Calculated properties

B2 ScAl [Pm-3m], (100) surface by DFT (PBEsol) → surface energy 1.65 J/m2
Sn7Ir3 [Im-3m], element: Sn by DFT (r2SCAN) → range of the isomer shifts of ¹¹⁹Sn's sites 0.10 mm/s, quadrupole splitting of ¹¹⁹Sn 0.83 mm/s
ZnHfO3 [R-3c] by DFT (r2SCAN) → net moment 0.00 μB/atom
Mg3Ga2Se6 [R3] by r²SCANh → net moment 0.00 μB/atom
6H-WCr2Ba3O9(10-10) surface [P63/mmc] by DFT (r2SCAN) → surface energy 1.26 J/m2
hexagonal lithium iodide by r²SCAN+rVV10 → volume 32.1 Å³/atom; vs experimental value: LiI (Fm-3m): volume = 27.00 Å³/atom (diffraction)
skutterudite Ru4CeAs12 by DFT (r2SCAN) → shear modulus 89 GPa, Young's modulus 220 GPa
MgAlON [Pca21] by diffusion Monte Carlo on cohesion (with LDA's fixed nodes) → cohesive energy by diffusion Monte Carlo 5.45 eV per atom
alpha-Ga4GeO8 by DFT (r2SCAN) → shear modulus 82 GPa, Young's modulus 214 GPa
orthorhombic chromium molybdate [Pbcn] by r²SCAN+U → bulk modulus 42 GPa; vs experimental value: Cr2Mo3O12 (monoclinic P2_1/a (alpha), P21/c): bulk modulus = 28.7 GPa (high-pressure synchrotron powder XRD)
As2Cl [C2/m] by hybrid DFT (HSE06) → computed least direct gap 1.41 eV
In2Co [Fm-3m] by DFT (PBEsol) → density 8.41 g/cm³, energy above competing phases 136 meV/atom, states at Fermi level 0.82 per eV per atom; vs experimental value: In2Co (CuMg2 type, Fddd): density = 8.68 g/cm³
Al5Sb3Te3 [Pmm2] by derived from G0W0 from HSE06 → widening of HSE06's gap by G0W0 0.53 eV
GaAu(110) surface [Pnma] by DFT (PBEsol) → surface energy 0.94 J/m2
Ni2MgF6 [P42/mnm] by r²SCAN+U → volume 11.1 Å³/atom
Sn2Li6O7 [C2/c] by DFT (r2SCAN) → net moment 0.00 μB/atom
BiNa3O3 [I-43m] by DFT (r2SCAN) → bulk modulus 45 GPa
WFe2 [P63/mmc] by PBEsol+DMFT at 600 K with a fixed double counting → magnetic ions' share of the states at the poorer edge of the gap by DMFT, taken as 0 if there is no gap or a wide band sets it 0.00 %, mean lasting moment of the Fe atoms by DMFT 0.76 μB
AlNi2Th [Pmma] by DFT (r2SCAN) → energy of formation -0.52 eV/atom
V3Ca5O12 [Pnma] by r²SCAN+U → density 3.22 g/cm³, energy above competing phases -4 meV/atom, states at Fermi level 0.44 per eV per atom
NiTh2Si2 [C2/m] by the RPA on the volume (on r²SCAN's orbitals) → volume by the RPA 21.31 Å³ per atom
wurtzite-derived Mg2SbN3 by DFT (r2SCAN) → shear modulus 65 GPa, Young's modulus 165 GPa
Ba2MgMoO6 [Fm-3m] by hybrid DFT (HSE06) → computed band gap 3.45 eV; vs experimental value: band gap = 2.7 eV (powder, diffuse reflectance)
In2GeTe [I-42d] by the relaxation of a second structure type (r²SCAN) → computed change of the functional's gap to the α-NaFeO2-type form -0.17 eV, change of volume to the α-NaFeO2-type form -19.5 %